First-principles data

diamond-cubic germanium [Fd-3m] / r²SCAN / average volume per atom: 22.9 Å³ per atom [expt.: volume 22.63 Å³/atom (diffraction)]
digold sulfide [Cmcm] / PBE / average volume per atom: 26.0 Å³ per atom [expt.: Au2S (Pn-3m): volume 21.09 Å³/atom (diffraction)]